Simulation summary

With MS-PBEl, we obtain for L21 Ru2SnZr (remark: doubtful: the gap is so narrow that the bands may be crossed or inverted) a theoretical smallest direct gap of 0.208 eV.

With PBEsol, we obtain for WSi3C4 in Amm2 an enthalpy of formation of 0.2 eV per atom.

With PBEsol, we obtain for GeSb2Se2Te2 in R-3m (-2% biaxial strain in the (10-10) plane) an atomic volume of 26 Å³ per atom.

Calculations on tetragonal Co2FeNPd in P4/mmm, No. 123 with SevenNet-0 (machine-learned potential) yield a lowest Γ-point phonon frequency excluding acoustic modes (imaginary reported as negative) of 93.63 cm-1.

With PBEsol+SOC, we obtain for tetragonal Au3Ta in P4/mmm, No. 123 an electronic density of states near the Fermi level (within about 0.2 eV) of 0.541 states/eV per atom and a Fermi velocity averaged over the Fermi surface of 6.491 10⁵ m/s.

Calculations on monoclinic AsHfMgP in P2/m, No. 10 with PBEsol yield an electronic density of states near the Fermi level (within about 0.4 eV) of 0.194 states/eV per atom, an arithmetic mean of the Voigt and Reuss shear moduli of 49.07 GPa, an isotropic Young's modulus in the Voigt–Reuss–Hill (VRH) scheme of 124.5 GPa, a max. Γ phonon freq. (computed cell) of 299.9 cm-1, an alloy formation enthalpy from the R-3m parent compounds MgHfAs2 and MgHfP2 of 10.32 meV/atom and a Poisson's ratio (Voigt–Reuss–Hill average) of 0.269.

With r2SCAN, we obtain for orthorhombic Ag3Se2TaTe2 in Cmm2, No. 35 an a-axis lattice constant of 8.691 angstrom, a lattice parameter b of 9.234 angstrom, a lattice parameter c of 6.324 angstrom, a density of 6.005 g/cc and an average nearest-neighbor distance of 2.587 angstrom.

Calculations on rhombohedral Al2CuRu in R3m, No. 160 with r2SCAN yield a basal-plane ρ_e-ph at room temperature of 31.02 uOhm cm, a 300 K lattice-scattering resistivity along c of 15.51 uOhm cm, an electron-phonon coupling constant λ of 0.642 and a 300 K electron mean free path of 4.702 nm.

Calculations on rhombohedral GeKP in R3m, No. 160 with r2SCAN yield an enthalpy of formation of -0.4 eV per atom.

Calculations on orthorhombic PtZr in Pmma, No. 51 (same cell size and shape as TiPt) with HISS yield an electronic density of states near the Fermi level (within about 0.2 eV) of 0.453 states/eV per atom and a Fermi velocity averaged over the Fermi surface of 6.619 10⁵ m/s.

Calculations on monoclinic HgMg2N2 in C2/m, No. 12 with PBEsol yield a theoretical smallest direct gap of 1.320 eV.

With r2SCAN, we obtain for InGaAl4P2As4 in Cm (+2% biaxial strain in the (100) plane) (remark: without LO-TO splitting) an ω_max(Γ) of 412 cm-1.

With PET-OMat-S+D3(BJ) (machine-learned potential), we obtain for tetragonal AgHg2Te4Tl in I-42m, No. 121 an arithmetic mean of the Voigt and Reuss shear moduli of 12.52 GPa, an isotropic Young's modulus in the Voigt–Reuss–Hill (VRH) scheme of 33.88 GPa, an elastic stiffness c11 of 46.93 GPa, an elastic stiffness c12 of 33.91 GPa, an elastic stiffness c13 of 33.74 GPa and an elastic stiffness c33 of 48.59 GPa.

With BEEF-vdW, we obtain for L21 Pd2SnZr a lowest Γ-point phonon frequency excluding acoustic modes (imaginary reported as negative) of 90.56 cm-1.

Calculations on rhombohedral CTaV in R3m, No. 160 with SevenNet-l3i5 (machine-learned potential) (remark: doubtful: the cell is unstable against strain in DFT) yield an elastic stiffness c44 of 47.06 GPa, a Poisson's ratio (Voigt–Reuss–Hill average) of 0.370, an isotropic aggregate V_P of 5.296 km/s, a transverse elastic wave velocity in the polycrystal of 2.404 km/s and a θ_D from the mean sound velocity of 346.1 K.

With PBEsol, we obtain for ω-Ti an electronic density of states near the Fermi level (within about 0.2 eV) of 0.999 states/eV per atom, a Fermi velocity averaged over the Fermi surface of 2.285 10⁵ m/s, an orientationally averaged unscreened plasma frequency of 3.273 eV, an ω_p (basal plane) of 3.257 eV, a c-axis Drude plasma frequency of 3.305 eV and a product of resistivity and electron mean free path, averaged over directions of 13.81 10⁻¹⁶ Ω m². Measurements on Ti (P63/mmc) find a plasma energy of 2.52 eV (Drude fit by eye to infrared optical constants).

Calculations on cubic Li2SiZn in F-43m, No. 216 with PBEsol yield a Poisson's ratio (Voigt–Reuss–Hill average) of 0.153, an isotropic aggregate V_P of 6.347 km/s, a transverse elastic wave velocity in the polycrystal of 4.064 km/s and a θ_D from the mean sound velocity of 561.4 K.

With r2SCAN, we obtain for trigonal MoNbW4 in P3m1, No. 156 an atomic volume of 16 Å³ per atom.

With CHGNet 0.3.0 (machine-learned potential), we obtain for anti-NiAs-type NNb (uniaxially strained by +1.5% along [1-100]) (remark: without LO-TO splitting) an ω_max(Γ) of 493 cm-1.

Calculations on trigonal S2Se4Ti3 in P3m1, No. 156 with r2SCAN+D3(BJ) yield a lowest Γ-point phonon frequency excluding acoustic modes (imaginary reported as negative) of 26.35 cm-1.

With r2SCAN, we obtain for tetragonal LaPbZr in P4/nmm, No. 129 an atomic volume of 30 Å³ per atom.

Calculations on tetragonal Ba2Sb in I4/mmm, No. 139 (uniaxially strained by -1% along [110]) with LAK (remark: doubtful) yield an electronic density of states near the Fermi level (within about 0.2 eV) of 0.415 states/eV per atom.

Calculations on trigonal Ge8PbSi3 in P3m1, No. 156 (sheared by +1.5% between the [1-100] and [11-20] axes) with WC yield an elastic strain energy of 0.234 meV/atom and a shearing stress of 0.381 GPa.

Calculations on cubic AuNTi3 in Pm-3m, No. 221 with PBEsol yield an atomic volume of 14 Å³ per atom.